DFT results

## YMn2NbO6 in P21/c
PBE+U results
enthalpy of formation: -2.85 eV/atom

## ordered Mg0.75Cd0.25S in Pm-3m, #221
DFT-PBE results
enthalpy of formation: -1.17 eV/atom

## GeSi2O6 in C2, +2.4% biaxial strain in the (001) plane
DFT-PBE results
remark: doubtful
directional harmonic mean hole mass ⟨1/mh*⟩⁻¹: 3.550 m_e

## Al4CoSr in Cmcm, #63
DFT-PBE results
mean atomic volume: 18.9 Å^3/atom

## manganese diselenide in Pa-3, #205
DFT-PBEsol results
average DOS within approximately ±0.4 eV of the Fermi level: 0.746 states/eV per atom
DOS spin polarization near EF: -86.77 %
largest single-site spin moment (m_max): 1.161 Bohr magnetons
measured: MnSe2 (cubic, Pa-3): ordered moment = 5 μB (for Mn, 4.2 K)

## Sc2GaN3 in P-3m1, +0.5% biaxial strain in the (0001) plane
DFT-PBE results
calculated direct band gap: 2.033 eV

## orthorhombic lanthanum yttrium oxide in Pnma, #62
HSE06@PBE results
calculated band gap: 7.07 eV

## NdLaNa2O4 in I-4m2, #119
DFT-PBEsol results
largest single-site spin moment (m_max): 2.830 Bohr magnetons

## PtZrS2Se2 in P3m1, #156
PBE+D3(BJ) results
lattice parameter a: 3.674 Å
c: 11.22 Å
density: 6.434 g/cc
mean NN distance: 2.535 Å
minimum first-shell distance around Pt: 2.505 Å
distance from platinum to the furthest atom in its first coordination sphere: 2.509 Å

## MoTaTi2Si4 in Pmm2, #25, biaxial ε∥ = +1.5%, (001) plane
DFT-PBEsol results
average DOS within approximately ±0.2 eV of the Fermi level: 0.493 states/eV per atom
strain energy per atom: 6.294 meV atom⁻¹
avg. in-plane stress (+ = tension): 3.847 GPa

## AlTi4ScN2 in P-6m2, #187
MACE-MPA-0 (machine-learned potential) results
enthalpy of formation: -1.05 eV/atom

## ReMoS2Se2 in P-6m2, #187
optB86b-vdW results
mean atomic volume: 18.7 Å^3/atom

## FeCuCa2O4 in P4/mmm, #123
DFT-r2SCAN results
net magnetic moment μ: 0.46 μ_B/atom

## beta-tin(II) selenide, (010) biaxial strain, ε∥ = +1.5%, ε⊥ = 0
DFT (LDA) results
strain energy per atom: 4.818 meV atom⁻¹
avg. in-plane stress (+ = tension): 2.001 GPa

## NiCo5Fe4 in Cmmm, #65
DFT-PBEsol results
density: 8.750 g/cc
mean NN distance: 2.416 Å
lattice parameter a: 2.806 Å
lattice constant b: 3.960 Å
c: 19.70 Å
average distance from the Ni site to its 14 nearest neighbors: 2.574 Å

## MoOS in P4/nmm, #129
DFT-r2SCAN results
average DOS within approximately ±0.2 eV of the Fermi level: 0.540 states/eV per atom

## Pb2Rh3Se2 in R-3m, #166
AM05 results
average DOS within approximately ±0.2 eV of the Fermi level: 0.471 states/eV per atom

## Na2CdSe2O6 in R-3m
DFT-PBE results
mean atomic volume: 15.5 Å^3/atom

## AsAlO3 in R3m, at 3 GPa
PW91 results
directional harmonic mean hole mass ⟨1/mh*⟩⁻¹: 1.415 m_e

## orthorhombic tridymite (SiO2) in C2221
PBE0@PBE results
calculated direct band gap: 8.192 eV
measured: SiO2 (P42/mnm): optical gap = 8.75 eV (single crystal, 290 K, optical absorption threshold)

## SnSi2 in Cm, #8
GFN1-xTB (tight binding) results
mean atomic volume: 25.0 Å^3/atom

## Ge5Si3 in Cm, +1% biaxial strain in the (001) plane
DFT-r2SCAN results
strain energy per atom: 2.297 meV atom⁻¹
avg. in-plane stress (+ = tension): 1.794 GPa

## Hf2FeNaO6 in Amm2, #38
DFT-PBEsol results
remark: not the ground state
net magnetic moment μ: 0.50 μ_B/atom

## GaAuMn2 in P4/mmm, #123
DFT-PBE results
mean atomic volume: 15.3 Å^3/atom